{"compound": "Sr2Zn4TlIn", "space_group": "#166", "method": "PET-OMAD-S (machine-learned potential)", "remark": "without LO-TO splitting", "highest zone-center phonon [cm-1]": 162}
{"compound": "SnSi7C8", "space_group": "R3m", "method": "PBE", "lattice constant a [Å]": 3.158, "lattice constant c [Å]": 62.16, "density [g/cm³]": 3.816, "mean distance to the nearest neighbour [Å]": 1.901}
{"compound": "FeSi-type cobalt monosilicide", "method": "PBE0", "calculated smallest direct gap [eV]": 0.467}
{"compound": "Sr2RuNbO6", "space_group": "I4/m", "method": "optB88-vdW", "remark": "doubtful: it includes the strain energy of another functional's geometry", "formation energy [eV/atom]": -2.93}
{"compound": "beta-lithium metagallate", "system": "-1% equibiaxial strain in (010)", "method": "PBE", "hole mass (harmonic mean over directions) [m_e]": 1.141, "energy relative to the unstrained cell [meV/atom]": 1.271, "mean in-plane stress, positive in tension [GPa]": -1.573}
{"compound": "LiLaRu2O6", "space_group": "#123", "method": "PBE", "remark": "doubtful", "spin polarisation near the Fermi level [%]": 12.48}
{"compound": "Mg2CdZnO4", "space_group": "P3m1", "method": "PBEsol", "lowest optical phonon at the zone centre (negative if imaginary) [cm⁻¹]": 54.04}
{"compound": "Ga3PAs2", "space_group": "#36", "method": "optB86b-vdW", "remark": "doubtful: it includes the strain energy of another functional's geometry", "formation energy [eV/atom]": -0.33}
{"compound": "Li2TaNbO6", "space_group": "R3", "system": "+0.8% biaxial strain in the (0001) plane", "method": "r²SCAN", "hole mass (harmonic mean over directions) [m_e]": 1.968}
{"compound": "GaAl3N4", "space_group": "#215", "system": "+1.6% equibiaxial strain in (001)", "method": "PBEsol", "electron effective mass [m_e]": 0.47}
{"compound": "ZrRuSi", "space_group": "P-62m", "experiment": "band gap = 0 eV (Fe2P type, a metal, no gap)", "method": "revTPSS", "calculated band gap [eV]": 0.00}
{"compound": "rhombohedral bismuth iron oxide", "space_group": "#161", "system": "+0.75% equibiaxial strain in (0001)", "method": "r²SCAN", "strain normal to the (0001) plane [%]": -0.519}
{"compound": "MgScAlO4", "space_group": "#160", "system": "+1.5% (0001) biaxial strain, out-of-plane dimension fixed", "method": "PBE", "mean distance to the nearest neighbour [Å]": 1.959, "shortest distance from Al to its first shell of neighbours [Å]": 1.867, "longest distance from Al to its first shell of neighbours [Å]": 1.916}
{"compound": "AgCu2Al", "space_group": "F-43m", "method": "rev-vdW-DF2", "density of states within about 0.2 eV of the Fermi level [states/eV per atom]": 0.268, "mean Fermi velocity [10⁵ m/s]": 12.54}
{"compound": "face-centered cubic iridium", "experiment": "volume = 14.15 Å³/atom (diffraction)", "method": "PBE", "volume [Å³/atom]": 14.4}
{"compound": "MgCdZn2Te4", "space_group": "#6", "system": "-1.5% equibiaxial strain in (001)", "method": "PBE", "electron effective mass [m_e]": 0.10}
{"compound": "Sr2BiTaO6", "space_group": "#25", "system": "under an applied pressure of 6 GPa", "method": "PBEsol", "remark": "doubtful", "hole mass (harmonic mean over directions) [m_e]": 1.171}
{"compound": "Ag4In", "space_group": "#187", "method": "SevenNet-l3i5 (machine-learned potential)", "remark": "without LO-TO splitting", "highest zone-center phonon [cm-1]": 153}
{"compound": "KGeI3 (potassium germanium triiodide)", "space_group": "#160", "method": "r²SCAN", "density [g/cm³]": 3.722, "mean distance to the nearest neighbour [Å]": 2.939, "lattice constant a [Å]": 8.276, "lattice constant c [Å]": 11.11, "mean distance from the K site to its 12 nearest neighbours [Å]": 4.291}
{"compound": "AgAlB4C4", "space_group": "P2/m", "method": "PBE", "volume [Å³/atom]": 9.7}
{"compound": "TlAlH4", "space_group": "#140", "method": "PBEsol", "remark": "without LO-TO splitting", "highest zone-center phonon [cm-1]": 1756}
{"compound": "Ba2ZrTiO6", "space_group": "#225", "system": "uniaxial strain ε = -2.4% along [001]", "method": "rigid-ion Morse (force field)", "volume [Å³/atom]": 13.6}
{"compound": "Sb2Te3", "system": "sheet, +1% biaxial strain in its plane", "method": "HSE06@PBE", "calculated band gap [eV]": 0.96}
{"compound": "SrAgAs", "space_group": "P63/mmc", "method": "HSE06+D3(BJ)", "calculated band gap [eV]": 0.67}
{"compound": "ZrNbC2", "space_group": "#166", "method": "MS2", "calculated band gap [eV]": 0.00}
{"compound": "Ti3MoN4", "space_group": "#65", "method": "PBE", "density of states within about 0.2 eV of the Fermi level [states/eV per atom]": 0.420}
{"compound": "SiGe", "space_group": "#166", "system": "-0.75% equibiaxial strain in (0001)", "experiment": "Si0.5Ge0.5 (alloy, amorphous): optical gap = 1.45 eV (film, hydrogenated a-Si,Ge:H, about 50 at.% Ge, glow discharge, Tauc plot)", "method": "PBEsol", "calculated band gap [eV]": 0.27}
{"compound": "Fe6Co6PtNi", "space_group": "#99", "method": "LDA", "magnetic moment [μB/atom]": 1.97}
{"compound": "8H-SiC", "space_group": "P63mc", "system": "-0.75% biaxial strain in the (0001) plane", "experiment": "unstrained SiC (phase not stated): hole mass = 1 m_e", "method": "PBE", "hole mass (harmonic mean over directions) [m_e]": 0.718, "energy relative to the unstrained cell [meV/atom]": 2.575, "mean in-plane stress, positive in tension [GPa]": -4.471}
{"compound": "Ba2ZrS4", "space_group": "I4/mmm", "method": "PBEsol", "remark": "without LO-TO splitting", "highest zone-center phonon [cm-1]": 367}
{"compound": "CdP", "space_group": "Pbca", "system": "on the lattice of CdAs", "method": "PBE", "calculated band gap [eV]": 0.27}
{"compound": "Ca6MgTl", "space_group": "R-3m", "system": "+1.5% biaxial strain in the (0001) plane", "method": "rev-vdW-DF2", "density of states within about 0.2 eV of the Fermi level [states/eV per atom]": 0.805}